| Crystal | Space group | Case | experimental value | Method | Remark | Calculated band gap Eg [eV] |
|---|---|---|---|---|---|---|
| K2LiAlH6 | Fm-3m | - | - | TPSSh | - | 3.7 |
| TaIr2 | #141 | - | - | DFT-HSE06 | - | 0.0 |
| MgPd5Zn2(100) | #139 | 8.2 Å film | - | DFT-PBEsol | - | 0.0 |
| KMnCl3 (potassium manganese chloride) | #11 | (010) surface plane, 7.8 Å film | - | DFT-HSE06 | not the ground state | 5.3 |
| Be2CuGaS4 | I-42m | - | - | DFT-r2SCAN | - | 2.4 |
| ZrNbGa(100) | #139 | 9.6 Å film | - | DFT-r2SCAN | - | 0.0 |
| PtAu | P4/nmm | (110) surface, 7.9 Å film | bulk Au0.5Pt0.5 (alloy): band gap = 0 eV (metallic, no gap) | DFT-HSE06 | - | 0.0 |
| TiVRhGa(110) | #216 | 6.5 Å film | - | DFT-HSE06 | - | 0.0 |
| NaAcPb2S4 | I4/mmm | (100) surface, 5.9 Å film | - | HSEsol | - | 2.6 |
| Ca2Pd3 | #127 | - | - | DFT-HSE06 | - | 0.0 |
| ThN (thorium mononitride) | - | (001) thin film, about 13 Å thick, with Ti for the outermost Th | - | DFT-HSE06 | - | 0.0 |
| CaRhPtGa2 | P4/nmm | - | - | DFT-r2SCAN | - | 0.0 |
| In2GaAs2Sb | P-3m1 | - | - | DFT (LDA) | - | 0.0 |
| ZnIn8 | - | (100) thin film, about 10 Å thick ({110} on the underlying cubic axes) | - | DFT-PBEsol | - | 0.0 |
| RaCd2Sb2 | #164 | - | - | DFT-r2SCAN | - | 0.2 |
| WSSe | Pm | - | WSSe (P3m1): optical gap = 1.9 eV (film, 1 layer, 0 K, photoluminescence) | HSE06+D3(BJ) | - | 1.5 |
| Cs2RuF2Br4 | #139 | - | - | DFT-r2SCAN | - | 0.8 |
| Mn3Co4Ga | I4/mmm | (100) surface, 6.0 Å film | - | r²SCAN+rVV10 | - | 0.0 |
| TaO2I | Cmcm | sheet, 1 layer | - | HSE12s | - | 1.5 |
| MgSc2SnO6 | - | (10-10) thin film, about 9 Å thick (on the ordered crystal's own axes), with Ga for the outermost Sc | - | HISS | - | 3.0 |
| Ti5PdSb2 | I4/mcm | - | - | r²SCAN+SOC | - | 0.0 |
| La3In2Ga2 | #12 | - | - | DFT-HSE06 | - | 0.0 |
| BaFeN3(010) | #12 | 4.4 Å film | - | PBEsol+DMFT | - | 0.0 |
| CoTeBr | #12 | 2D sheet, 5 layers | - | DFT-HSE06 | - | 1.4 |
| Y4CSn2(100) | #139 | 4.7 Å film | - | DFT-r2SCAN | - | 0.3 |
| Hg3Zn2Te5 | R3m | - | - | DFT-r2SCAN | doubtful: the gap is so narrow that the bands may be crossed or inverted | 0.1 |
| RbNbCl6 | R-3m | (11-20) surface, 14.4 Å film | - | HSE12s | - | 3.3 |
| MoPt5 | P-62m | (10-10) surface, 4.1 Å film | - | r²SCAN+SOC | - | 0.0 |
| Sc3Rh(010) | #62 | 8.4 Å film | bulk Sc3Rh (phase not stated): band gap = 0 eV (a metal, no gap) | r²SCAN+SOC | - | 0.0 |
| BaBiBO4 (barium bismuth oxyborate) | #12 | (001) surface plane, 12.8 Å film | - | HSE03 | - | 4.5 |
| ScInW2O8 | #164 | - | - | DFT-HSE06 | - | 4.7 |
| Y2Ni2O5 | #84 | - | - | r²SCAN0 | - | 4.7 |